Computed values

formula	space group	case	method	remark	result	expt.
MoPt$_{4}$ (1 1 0) surface	I4/mmm	7.7-Å-thick slab	r2SCAN+SOC	-	DOS within ~0.2 eV of E$_{F}$ 0.991 states/eV per atom	-
m-LaVO$_{4}$	-	ruthenium replacing vanadium ($\mathrm{Ru_{V}}$), on 1 of 4 sublattice sites	r2SCAN+rVV10	doubtful	computed largest E$_{g}$ near the Fermi energy 1.312 eV	undoped LaVO4 (monoclinic monazite, P21/c): band gap 3.5 eV (powder)